First-principles data

hexagonal TaAs [P6_3mc] / SevenNet-l3i5 (machine-learned potential) / bulk modulus B0 161 GPa
rhombohedral BiScO3 [R3c], -1% (0001) biaxial strain / PBEsol / me* 0.74 m_e
trigonal W3VS2Se6 [P3m1] / optB88-vdW / calculated energy band gap 0.00 eV
orthorhombic WMo2ReS8 [Pmm2], ε_[001] = -0.75%, uniaxial / GFN1-xTB (tight binding) (remark: doubtful: it relaxed to a cell whose proportions differ from the given one's by over 8%) / mean density of states in a window of roughly ±0.4 eV centred on EF 0.212 states/eV per atom / strain energy 0.395 meV atom⁻¹ / uniaxial stress (tension positive) -0.858 GPa
Co4GeSi3 [R3], -2.4% biaxial strain in the (10-10) plane / PBEsol / V/N 10.7 Å³/atom
B3AlN2Sb2 [P3m1] / MACE-MPA-0 (machine-learned potential) (remark: without LO-TO splitting) / highest optical phonon frequency at Γ 930 cm-1
tetragonal Ge5Si [I-4m2] / r²SCAN / V/N 22.3 Å³/atom
ZrW5N6 [C2/m], on the lattice of ZrNb5N6 / PBEsol / calculated energy band gap 0.00 eV
AgCuSn [I4mm], at 16 GPa / PBE+rVV10L / mean density of states in a window of roughly ±0.2 eV centred on EF 0.246 states/eV per atom / ⟨vF⟩ 10.90 10⁵ m/s
clinopyroxene MgGeO3 [C2/c] / r2SCAN+D3(BJ) / calculated Eg^dir 3.295 eV; vs experiment: MgGeO3 (Pbca): optical gap 5.68 eV (polycrystal, 295 K, diffuse reflectance)
tetragonal CdInGaSe4 [I-4], -3% (110) biaxial strain / PBE / V/N 27.2 Å³/atom
Pt2Ga3 [P-3m1] / PBEsol / mean density of states in a window of roughly ±0.2 eV centred on EF 0.228 states/eV per atom / orientationally averaged unscreened plasma frequency 5.158 eV / intraband plasma energy for polarisation parallel to the basal plane 5.635 eV / intraband plasma energy for polarisation parallel to the c axis 4.039 eV / product of resistivity and electron mean free path, averaged over directions 16.80 10⁻¹⁶ Ω m² / (ρλ)_ab 14.46 10⁻¹⁶ Ω m²
zinc-blende AlN / vdW-DF-C09 (remark: without LO-TO splitting) / highest optical phonon frequency at Γ 651 cm-1; vs experiment: AlN (F-43m): highest zone-centre phonon 646 cm⁻¹ (film, infrared spectroscopic ellipsometry)
TiAl3-type VPt3, uniaxially strained by -3% along [110], zero transverse strain / optB88-vdW / mean density of states in a window of roughly ±0.2 eV centred on EF 0.861 states/eV per atom / ⟨vF⟩ 3.353 10⁵ m/s / spin polarization around the Fermi energy 26.72 % / maximum site-projected spin moment 0.550 Bohr magnetons; vs experiment: unstrained VPt3 (phase not stated): ordered moment 1 μB (for V, 1.7 K, atomically ordered)
orthorhombic VWN2 [Pmm2] / PBEsol (remark: without LO-TO splitting) / highest optical phonon frequency at Γ 650 cm-1
zinc-blende ZnS [F-43m] / PBE0@PBE / calculated Eg^dir 4.139 eV; vs experiment: band gap 3.68 eV (cubic, 298 K)
TiVO4 [Pc], +0.75% biaxial strain in the (001) plane / PET-OMat-S (machine-learned potential) / strain energy 1.029 meV atom⁻¹ / average in-plane stress (σxx + σyy)/2 (tensile > 0) 2.172 GPa
orthorhombic Ba2SrTi3O9 [Amm2], ε_[100] = -2.25%, uniaxial / rigid-ion Morse (force field) (remark: doubtful) / V/N 12.5 Å³/atom
GaBN2 [P3m1] / WC / V/N 8.8 Å³/atom
SnPbSSe, atomically thin sheet / PBEsol (remark: doubtful) / ionization potential (IP) 3.75 eV
cubic In2O3, -2% (001) biaxial strain / r²SCAN / crystal density 7.140 g cm⁻³ / average nearest-neighbor distance 2.128 Å / shortest In nearest-neighbour distance 2.121 Å / longest In bond length in the first coordination shell 2.229 Å / strain along the (001) plane normal 1.973 %; vs experiment: unstrained In2O3 (Ia-3): density 7.12 g/cm³ (bulk)
trigonal Ti2C [R-3m] / PBE / mean density of states in a window of roughly ±0.2 eV centred on EF 0.642 states/eV per atom / ⟨vF⟩ 2.854 10⁵ m/s
orthorhombic FeCoPdRh [Pmmm] / LAK / mean density of states in a window of roughly ±0.2 eV centred on EF 0.552 states/eV per atom / ⟨vF⟩ 5.095 10⁵ m/s / spin polarization around the Fermi energy -46.52 % / maximum site-projected spin moment 3.295 Bohr magnetons
hcp Ni [P6_3/mmc], ε_[1-100] = +1.6%, uniaxial / MEAM (force field) / strain energy 2.253 meV atom⁻¹ / uniaxial stress (tension positive) 4.089 GPa
Ge2SiN4 [I-42d] / PBE / calculated energy band gap 2.64 eV
rhombohedral ZrSiO4 [R-3m] / rigid-ion Morse (force field) (remark: doubtful: the cell is unstable against strain in DFT) / elastic stiffness c11 318.9 GPa / elastic stiffness c12 217.0 GPa / elastic stiffness c13 259.7 GPa / elastic stiffness c33 441.7 GPa / elastic stiffness c44 251.3 GPa
HfWCN [P4/mmm] / PBE / mean density of states in a window of roughly ±0.2 eV centred on EF 0.416 states/eV per atom / ⟨vF⟩ 7.055 10⁵ m/s
In3AlAs4 [R3m], +1.5% biaxial strain in the (0001) plane / r2SCAN+D4 / calculated Eg^dir 0.232 eV
Sb6Se2Te7 [C2/m] / r2SCAN+D3(BJ) / hole effective mass mh* harmonically averaged over directions 0.112 m_e
V3AsP [P4/m] / PBE / maximum site-projected spin moment 0.980 Bohr magnetons
hexagonal Ni6AuHg [P-6m2] / PET-OMat-S (machine-learned potential) (remark: without LO-TO splitting) / highest optical phonon frequency at Γ 243 cm-1
ScBiSb2S6, atomically thin sheet / r²SCAN / hole effective mass mh* harmonically averaged over directions 0.960 m_e